First-principles data

NaBa2ReO6 in Fm-3m | hybrid DFT (HSE06) | theoretical band gap 3.31 eV
K2GeTeO6 in R3, rhombohedral | r2SCANh | theoretical band gap 4.72 eV
BaBiTeS2 in Pm, monoclinic | hybrid DFT (HSE06) | theoretical band gap 0.58 eV
LiAsTe2 in I4_1/amd, tetragonal | r2SCAN+rVV10 | theoretical band gap 0.00 eV
Li4Ba5Cd2S9 in R3m, rhombohedral | hybrid DFT (HSE06) | theoretical band gap 2.76 eV
RbAuI2 in P6_222, hexagonal | DFT (PBE) | theoretical band gap 2.98 eV
cubic perovskite LiSrF3 | hybrid DFT (HSE06) | theoretical band gap 9.54 eV
Th2Te2BrCl3 in Cm, monoclinic | hybrid DFT (HSE06) | theoretical band gap 1.56 eV
K5Th2F13 in Cmc2_1, orthorhombic | an optimally tuned hybrid with spin-orbit coupling | theoretical band gap 11.07 eV
RbAuBr3Cl in P2_1, monoclinic | r2SCAN+rVV10 | theoretical band gap 1.68 eV
K2NiSb2 in Cmcm, orthorhombic | HSE06 with spin-orbit coupling | theoretical band gap 1.12 eV
CsOsTeO6 in P4_122, tetragonal | HSE06+D3 | theoretical band gap 1.95 eV
CaMgSi in Pnma, orthorhombic | DD-r2SCANH | theoretical band gap 0.35 eV [lab value: band gap = 0.26 eV (photoemission)]
BaLaCu4O8 in I-4 | DFT (r2SCAN) | theoretical band gap 0.00 eV
Rb2CuPdCl5 in P4/mmm | DFT (r2SCAN) | theoretical band gap 0.13 eV
Zn2(BO3)(OH) in P2_1, monoclinic | hybrid DFT (HSE06) | theoretical band gap 4.96 eV [lab value: band gap = 5.33 eV (powder, 295 K, diffuse reflectance)]
Ca4Mg4Co3H19 in R3, rhombohedral | DFT (r2SCAN) | theoretical band gap 0.62 eV
BaPd2Sb2 in I4/mmm, tetragonal, spin-restricted | DFT (r2SCAN) | theoretical band gap 0.00 eV
Mn2ScSbO6 in R3, rhombohedral | hybrid DFT (HSE06) | theoretical band gap 3.42 eV
Li2SrCaF6 in R3, rhombohedral | hybrid DFT (HSE06) | theoretical band gap 9.43 eV
AgCuSc2S4 in P3m1, trigonal | HSEsol | theoretical band gap 2.09 eV
Na2AgAlP2 in Ibam, orthorhombic | hybrid DFT (HSE06) | theoretical band gap 1.77 eV
CsScS2 in I-42d | hybrid DFT (HSE06) | theoretical band gap 3.97 eV
Ba2CdBi2 in Ibam, orthorhombic | hybrid DFT (HSE06) | theoretical band gap 0.48 eV
Tl2TiWO6 in R3m | hybrid DFT (HSE06) | theoretical band gap 2.44 eV
MoSi in P4/nmm, tetragonal | DFT (r2SCAN) | theoretical band gap 0.00 eV
Al3O4Cl in R-3, rhombohedral | hybrid DFT (HSE06) | theoretical band gap 5.37 eV
Li3MgNi4O8 in C2/m, monoclinic | DFT (r2SCAN) | theoretical band gap 0.00 eV
Ni5Cr2O8 in Immm, orthorhombic | r2SCAN+U | theoretical band gap 1.91 eV
PbI2 in P4/mmm, tetragonal | DFT (PBE) | theoretical band gap 0.90 eV [lab value: PbI2 (P-3m1): band gap = 2.55 eV]
Cs2PtCl2F4 in I4/mmm, tetragonal | r2SCAN+rVV10 | theoretical band gap 2.24 eV
LuMg2InTe5 in P3m1, trigonal | hybrid DFT (HSE06) | theoretical band gap 0.45 eV